Simulation summary

Calculations on LiInS2 (P3m1) with PET-MAD-S 1.6 (machine-learned potential) (remark: without LO-TO splitting) yield a highest-frequency Γ mode without LO–TO splitting of 410 cm^-1. In the lab, LiInS2 (Pna21) shows a highest zone-centre phonon of 400 cm⁻¹ (at room temperature, by infrared reflectivity, on a single crystal).
Calculations on NbRu (P4/mmm) with RPBE (remark: without LO-TO splitting) yield a highest-frequency Γ mode without LO–TO splitting of 148 cm^-1.
With PET-OMAD-S (machine-learned potential), we obtain for SnCdS2 (P4/mmm) (under uniaxial strain of +3% in the [100] direction) (remark: without LO-TO splitting) a highest-frequency Γ mode without LO–TO splitting of 202 cm^-1.
With DFT (PBEsol), we obtain for GaAlPN (Pmm2) (remark: without LO-TO splitting) a highest-frequency Γ mode without LO–TO splitting of 577 cm^-1.
With PET-OMat-S (machine-learned potential), we obtain for Ru3Co2Al5 (C2/m) (remark: without LO-TO splitting) a highest-frequency Γ mode without LO–TO splitting of 367 cm^-1.
Calculations on Bi2O2Se (I4/mmm) with MS2 (remark: without LO-TO splitting) yield a highest-frequency Γ mode without LO–TO splitting of 437 cm^-1.
With MACE-MPA-0 (machine-learned potential), we obtain for KLaZrBiO6 (F-43m) (remark: without LO-TO splitting) a highest-frequency Γ mode without LO–TO splitting of 751 cm^-1.
With DFT (PBE), we obtain for beta-MoGe2 (biaxially strained by -1% in the (001) plane) (remark: without LO-TO splitting) a highest-frequency Γ mode without LO–TO splitting of 247 cm^-1.
With MACE-MPA-0 (machine-learned potential), we obtain for Sc2CaSnO6 (R3) (remark: without LO-TO splitting) a highest-frequency Γ mode without LO–TO splitting of 620 cm^-1.
With DFT (PBE), we obtain for YScGa2N4 (Cm) (remark: without LO-TO splitting) a highest-frequency Γ mode without LO–TO splitting of 611 cm^-1.
With DFT (LDA), we obtain for rock-salt GeC (Fm-3m) (biaxially strained by +1.5% in the (001) plane) (remark: without LO-TO splitting) a highest-frequency Γ mode without LO–TO splitting of 295 cm^-1.
Calculations on HgZnSSe (R3m) (at 1 GPa) with DFT (PBE) (remark: without LO-TO splitting) yield a highest-frequency Γ mode without LO–TO splitting of 261 cm^-1.
With DFT (PBE), we obtain for NbMo2 (P-3m1) (applied [1-100]–[0001] shear of +3%) (remark: without LO-TO splitting) a highest-frequency Γ mode without LO–TO splitting of 236 cm^-1.
Calculations on ZnSiN2 (R-3m) with PBE+D3(BJ) (remark: without LO-TO splitting) yield a highest-frequency Γ mode without LO–TO splitting of 735 cm^-1.
With DFT (LDA), we obtain for gamma-GaSe (R3m) (biaxially strained by +2.4% in the (0001) plane) (remark: without LO-TO splitting) a highest-frequency Γ mode without LO–TO splitting of 307 cm^-1. When unstrained GaSe (γ, R3m) is measured, the highest zone-centre phonon is 307.4 cm⁻¹ (single crystal, 298 K, A1 mode, Raman scattering).
With MACE-MPA-0+D3(BJ) (machine-learned potential), we obtain for Cu2O (Pn-3m) (-1.5% uniaxial strain along [111]) (remark: without LO-TO splitting) a highest-frequency Γ mode without LO–TO splitting of 635 cm^-1. As measured, unstrained Cu2O (cuprite, Pn-3m) has a highest zone-centre phonon of 605 cm⁻¹ (single crystal, infrared reflectance with Kramers-Kronig transformation).